First-principles data

[vdW-DF3-opt2] Au2Ag (I4/mmm), on the lattice of Au2In: N(E) within ~0.2 eV of EF = 0.272 states/eV per atom, average vF = 12.04 10⁵ m/s
[HSE06+D3(BJ)] InSbSe3 (Cmc21): calculated direct gap Eg,dir = 1.401 eV [measured: InSbSe3 (Pnma): band gap = 0.92 eV (optical measurement)]
[r²SCAN] In2GaAl3Sb6 (C222): lowest zone-center optical phonon frequency (negative if imaginary) = 47.97 cm-1, mean κ_lat (T = 300 K) = 16.25 W/m·K, lattice thermal conductivity (κxx + κyy + κzz)/3 at room temperature with one isotope per element = 16.39 W/m·K
[PBEsol] CaInGaTe4 (I-4): density ρ = 5.444 g cm⁻³, avg. NN distance rNN = 2.732 angstrom, unit-cell parameter a = 7.257 angstrom, cell parameter along the c axis = 8.513 angstrom, mean distance between the calcium site and the 4 closest atoms = 3.278 angstrom
[AM05] InBiSnS (R3m) (remark: doubtful: it includes the strain energy of another functional's geometry): formation enthalpy = -0.12 eV/atom
[PBEsol] Zr3AgZn2 (P4/mmm), +1.6% biaxial strain in the (001) plane: N(E) within ~0.2 eV of EF = 0.705 states/eV per atom, ΔE vs. the undeformed cell = 2.042 meV per atom, direction-averaged in-plane stress σip (positive for tension) = 1.046 GPa
[r²SCAN] rhombohedral lanthanum iron oxide, +2.4% biaxial strain in the (0001) plane: magnetization M = 1.00 μB/atom [measured: unstrained LaFeO3 (orthorhombic perovskite, Pnma): saturation moment per atom = 0.0088 μB (single crystal, in a saturating field, weak ferromagnetic moment of canted antiferromagnet, bulk)]
[mBEEF] TiRhSi (Pnma): N(E) within ~0.4 eV of EF = 0.684 states/eV per atom
[SOGGA] SnSiGe2 (Fmm2), +3% biaxial strain in the (010) plane: V/N = 26.6 Å³ per atom
[rVV10] VNbO5 (P4/nmm): bulk modulus B = 70 GPa
[PBEsol] Zn4SeTe3 (Amm2): bulk modulus B = 53 GPa
[r2SCAN+D3(BJ)] SrCa3S4 (P4/mmm): static dielectric constant κ = 11.0
[PBEsol+SOC] iron(IV) fluoride (FeF4) (Cmmm) (remark: not the ground state): maximum site-projected spin moment = 3.162 μB, maximum magnitude of the site-projected orbital moment = 0.005 μB
[PBEsol] MgVO3 (Cmcm): lowest zone-center optical phonon frequency (negative if imaginary) = 89.52 cm-1
[r²SCAN] Cd2Zn3SSe4 (R3m), -4.5% biaxial strain in the (11-20) plane, other dimensions held: lowest zone-center optical phonon frequency (negative if imaginary) = 18.77 cm-1
[LDA (VWN)] ReIr3 (P63/mmc) (remark: doubtful): N(E) within ~0.2 eV of EF = 0.793 states/eV per atom
[r²SCAN] InGa3As2P2 (Amm2): V/N = 22.8 Å³ per atom
[OFR2] D019 WIr3 (P63/mmc) (remark: doubtful: it includes the strain energy of another functional's geometry): formation enthalpy = -0.35 eV/atom
[r2SCAN+SOC] Ag3Sc2Au2Zn (P-4m2) (remark: doubtful: it includes the strain energy of another functional's geometry): formation enthalpy = -0.43 eV/atom
[MACE-MPA-0 (machine-learned potential)] Na2CdSTe (P3m1): formation enthalpy = -0.85 eV/atom
[HSE06] Rh2In3 (P-3m1), -1.6% uniaxial strain along [0001]: N(E) within ~0.2 eV of EF = 0.533 states/eV per atom, ΔE vs. the undeformed cell = 3.110 meV per atom, σ (uniaxial, tension positive) = -3.076 GPa
[HSE06] RbKScF5 (Pmmm): calculated bandgap = 8.45 eV
[AM05] Co2PtGa3 (P4/mmm): calculated bandgap = 0.00 eV
[BEEF-vdW] 3R-MoS2 (R3m) (remark: without LO-TO splitting): top zone-centre optical mode = 453 cm-1 [measured: MoS2 (P63/mmc): highest zone-centre phonon = 470 cm⁻¹ (300 K, infrared reflectivity)]